GGA-PBE gives NaSb (space group No. 216) a density of electronic states g(E) within roughly 0.2 eV on either side of the Fermi level of 2.005 states/eV per atom, a mean magnitude of the group velocity on the Fermi surface of 2.961 10⁵ m/s and a relative total energy (P21/c phase taken as zero) of 934.3 meV per atom. r²SCAN gives CdSnSb2 (space group No. 156) (+1% axial strain in the [0001] direction) a density of electronic states g(E) within roughly 0.2 eV on either side of the Fermi level of 0.226 states/eV per atom, a strain energy Es of 0.607 meV per atom and an axial stress under uniaxial loading (tensile positive) of 0.614 GPa. r2SCAN+rVV10 gives CuAl (space group No. 221) a density of electronic states g(E) within roughly 0.2 eV on either side of the Fermi level of 0.294 states/eV per atom and a mean magnitude of the group velocity on the Fermi surface of 9.106 10⁵ m/s. PET-OMAD-S (machine-learned potential) gives Ag3CuI4 (space group No. 166) a C11 of 45.84 GPa, a C12 of 52.45 GPa, a C13 of 38.02 GPa, a C33 of 61.22 GPa and a C44 of 16.47 GPa. PET-OMat-S (machine-learned potential) gives Al2NP (space group No. 156) a wavenumber of the lowest-lying optical phonon at the Brillouin zone centre (negative if imaginary) of 150.7 cm-1. GFN1-xTB (tight binding) gives TiO2-II (+0.75% (100) biaxial strain) a cell volume per atom of 9.3 Å^3/atom. Experiment gives unstrained TiO2 (P42/mnm) a volume of 10.39 Å³/atom (diffraction). GGA-PBEsol predicts that Pd2Ge (space group No. 194) (at 6 GPa) has a lattice parameter a of 4.231 Å, a c lattice constant of 5.483 Å, a density of 11.15 g/cm^3, a mean NN distance of 2.542 Å and an average Pd-site bond length (first coordination sphere) of 2.749 Å. Experiment gives Pd2Ge (Fe2P type, P-62m) at ambient pressure a density of 10.69 g/cm³ (X-ray density). GGA-PBEsol predicts that CoNiSi2 (space group No. 25) has a calculated E_gap of 0.00 eV. CHGNet 0.3.0+D3(BJ) (machine-learned potential) gives LaBiAl2O6 (space group No. 155) a cell volume per atom of 10.9 Å^3/atom. GGA-PBE predicts that CsCl-type NiGa (at the lattice parameters of NiAl) has a density of electronic states g(E) within roughly 0.2 eV on either side of the Fermi level of 0.433 states/eV per atom, a mean magnitude of the group velocity on the Fermi surface of 7.308 10⁵ m/s and a highest spin moment of any atom of 0.000 Bohr magnetons. GGA-PBEsol predicts that fluorite-type CoSi2 (-0.8% (001) biaxial strain) has a wavenumber of the lowest-lying optical phonon at the Brillouin zone centre (negative if imaginary) of 333.1 cm-1. PET-OMat-S (machine-learned potential) gives Fe3Ag3Se4 (space group No. 8) a cell volume per atom of 20.8 Å^3/atom. GGA-PBEsol gives half-Heusler ScNiSb an isotropic shear modulus μ (Hill approximation) of 73.41 GPa, an E_VRH of 181.7 GPa, a C11 of 218.8 GPa, a C12 of 63.69 GPa and a C44 of 70.78 GPa. GGA-PBE predicts that MnFePtCo5 (space group No. 47) (-2% axial strain in the [010] direction) has a cell volume per atom of 11.9 Å^3/atom. r²SCAN predicts that ScAlO3 (space group No. 8) (uniaxial strain ∥ [100]: -2.4%, transverse dimensions constant) has a strain energy Es of 4.572 meV per atom and an axial stress under uniaxial loading (tensile positive) of -5.675 GPa. GGA-PBEsol gives ordered Zr0.5Ti0.5Ge (space group No. 59) (at 6 GPa) a lattice parameter a of 3.736 Å, a b lattice parameter of 7.406 Å, a c lattice constant of 4.747 Å, a density of 7.190 g/cm^3, a mean NN distance of 2.618 Å and a shortest bond length from Ge to its first coordination sphere of 2.588 Å. LDA gives PbZrNAs (space group No. 156) (at 1 GPa) a cell volume per atom of 20.9 Å^3/atom. LDA predicts that Zn2InSc3O8 (space group No. 166) has an effective mass of electrons of 0.35 m0. r²SCAN predicts that Sr2ZrTiO6 (space group I4/m) (remark: doubtful: it includes the strain energy of another functional's geometry) has an E_f of -3.55 eV per atom. MACE-MPA-0 (machine-learned potential) predicts that KCrSe2 (space group R-3m) (+1% biaxial strain in the (0001) plane) has a strain energy Es of 1.434 meV per atom and a mean in-plane stress σ∥ (positive = tensile) of 0.950 GPa. GGA-PBEsol gives CuS (space group P42/mmc) a cell volume per atom of 17.5 Å^3/atom. In experiments on CuS (P63/mmc), the volume is 17.01 Å³/atom (diffraction). optB88-vdW predicts that MoCoNiSi6 (space group I4mm) (at 6 GPa) has a density of electronic states g(E) within roughly 0.2 eV on either side of the Fermi level of 0.309 states/eV per atom. GGA-PBEsol gives HfNbO4 (space group No. 119) a wavenumber of the lowest-lying optical phonon at the Brillouin zone centre (negative if imaginary) of 121.6 cm-1. GW (G0W0@PBE) predicts that B1 KH has a calculated E_gap of 6.11 eV. GGA-PBEsol predicts that ordered W0.5Mo0.5N (space group No. 44) (+1% axial strain in the [010] direction) has a cell volume per atom of 9.9 Å^3/atom. PET-OMAD-S (machine-learned potential) gives Ca4Bi2O (space group I4/mmm) a cell volume per atom of 25.7 Å^3/atom. rigid-ion Morse (force field) gives SrAl2ZrO6 (space group No. 155) (at 12 GPa) a cell volume per atom of 9.8 Å^3/atom. GGA-PBE gives InP3O9 (space group No. 9) (+0.8% (001) biaxial strain) a strain energy Es of 0.401 meV per atom and a mean in-plane stress σ∥ (positive = tensile) of 0.903 GPa. PET-MAD-S 1.6 (machine-learned potential) gives ordered AlAs0.75Sb0.25 (space group No. 25) ((100)-plane biaxial strain: -2.4%, cell clamped out of plane) a wavenumber of the lowest-lying optical phonon at the Brillouin zone centre (negative if imaginary) of 66.24 cm-1. GGA-PBEsol gives ScNbO4 (space group No. 119) a reciprocal of the direction-averaged inverse hole effective mass of 2.318 m0. GGA-PBE gives PtPdSn2 (space group No. 164) a wavenumber of the lowest-lying optical phonon at the Brillouin zone centre (negative if imaginary) of 85.49 cm-1. r2SCAN+D3(BJ) gives Na2La2Sn3O10 (space group No. 139) an effective mass of electrons of 0.32 m0.